Q: What does LC-ωPBE give for demicheleite-(Cl) (BiClS) (based on the r²SCAN-rVV10 crystal structure)?
A: The calculated energy band gap is 7.04 eV.
In experiments on it, the band gap is 1.89 eV (experimental value quoted from Springer Materials).

Task: estimate the vdW-DF3-opt2 result for Na2MnGe2Se6 (I4/mcm).
Answer: ΔEf -0.54 eV atom⁻¹

Q: What does HSE06+D3 give for Ba₃Er₂P₄S₁₆ (Pbcn, No. 60)?
A: The ΔEf is -1.39 eV atom⁻¹.

Task: estimate the B3LYP result for Fe3Al2Si4 (Cmcm).
Answer: calculated energy band gap 0.00 eV

Q: What does r2SCAN give for CuMg₂ (Fddd, No. 70)?
A: The crystal cohesive energy is 2.53 eV atom⁻¹.

Q: What does HSE06+D3 give for Cr7C3 (Pnma)?
A: The local spin moment on Cr is 2.76 Bohr magnetons.

Q: What does BEEF-vdW give for HoO₄P (I4₁/amd, No. 141) (remark: without LO-TO splitting)?
A: The ω_max(Γ) is 1011 cm-1.
Measurements on HoO4P (I41/amd) find a highest zone-centre phonon of 1057 cm⁻¹ (Raman).

Q: What does HSE06 give for magnesite (CMgO₃) (R3̄c, No. 167)?
A: The clamped-ion dielectric permittivity ε(∞) is 2.61.

Task: estimate the DD-r²SCANH with spin-orbit coupling result for α-TeO2 (P41212) (on the r2SCAN structure).
Answer: calculated energy band gap 4.70 eV
As measured, it has an optical gap of 3.75 eV (α).

Q: What does HSEsol give for brunogeierite (Fe₂GeO₄)?
A: The volume is 10.4 Å³ per atom.
When it is measured, the volume is 10.63 Å³/atom (diffraction).

Task: estimate the PBE+D3 result for BaIn₂La₂Se₇ (Pbam, No. 55).
Answer: calculated min. direct gap 0.71 eV

Q: What does r²SCAN+D4 give for monoclinic GaTe (remark: without LO-TO splitting)?
A: The ω_max(Γ) is 285 cm-1.
In the lab, GaTe (C2/m) shows a highest zone-centre phonon of 283.8 cm⁻¹ (monoclinic, angle-resolved polarized Raman).

Q: What does PBEsol give for hübnerite (MnO₄W)?
A: The lattice parameter a is 4.709 Å, the cell length b is 5.699 Å, the c lattice constant is 4.967 Å and the angle between the a and c axes is 91.03 degrees.
As measured, MnO4W (P2/c) has a = 4.824, b = 5.75, c = 4.99 Å (on the paper's own axes).

Q: What does HSE06 give for B₆Ba (Pm3̄m, No. 221)?
A: The modulus of elasticity in shear (isotropic) is 140 GPa, the E (polycrystalline average) is 320 GPa, the Poisson's ratio of a randomly oriented polycrystal is 0.148, the elastic stiffness constant C11 is 406 GPa, the elastic stiffness constant C12 is 24.3 GPa and the elastic stiffness constant C13 is 24.3 GPa.
In the lab, it shows a Young's modulus of 385 GPa (298 K).

Task: estimate the PBEsol result for CoS2 (Pa-3).
Answer: local spin moment on Co 0.76 Bohr magnetons
As measured, it has an ordered moment of 0.85 μB (for Co, neutron diffraction).

Q: What does LDA give for YAG (Al₅O₁₂Y₃) (remark: the highest polar mode's)?
A: The zone-centre transverse optical phonon frequency is 795 cm-1.

Q: What does r2SCAN give for hexagonal La₂O₂S?
A: The ΔEf is -3.46 eV atom⁻¹.
Measurements on it find a formation enthalpy of -1724 kJ/mol (powder, average of compiled experimental values).

Q: What does AM05 give for tetragonal Mo₂N?
A: The lattice parameter a is 4.207 Å and the c lattice constant is 7.937 Å.
Experimentally, Mo2N (I41/amd) has a = 4.21, c = 8.06 Å (tetragonal).

Q: What does r²SCAN+rVV10 give for C15 Rh₂Y?
A: The ΔEf is -0.76 eV atom⁻¹.
Measurements on Rh2Y (Fd-3m) find a formation enthalpy of -196.2 kJ/mol (powder, direct synthesis calorimetry at 1473 K).

Task: estimate the r²SCAN0 result for CuLaOTe (P4/nmm, No. 129).
Answer: ΔEf -2.25 eV atom⁻¹

Q: What does r²SCANh give for AsSe₃Tl₃ (R3m, No. 160)?
A: The compression modulus is 18 GPa.

Task: estimate the BEEF-vdW result for hexagonal O₁₀P₄ (R3c, No. 161).
Answer: lattice parameter a 10.381 Å and c lattice constant 13.843 Å
When O10P4 (R3c) is measured, a = 10.31, c = 13.3 Å (M-P2O5 (molecular lattice, O10P4 molecules), single crystal, X-ray diffraction).

Task: estimate the optB86b-vdW result for B2 YMg (Pm-3m).
Answer: elastic stiffness constant C33 52.8 GPa, elastic stiffness constant C44 39.6 GPa and elastic stiffness constant C66 39.6 GPa
In the lab, it shows a C44 of 39 GPa.

Q: What does r2SCAN give for parascandolaite (F₃KMg)?
A: The volume is 12.6 Å³ per atom.
As measured, it has a volume of 12.70 Å³/atom (diffraction).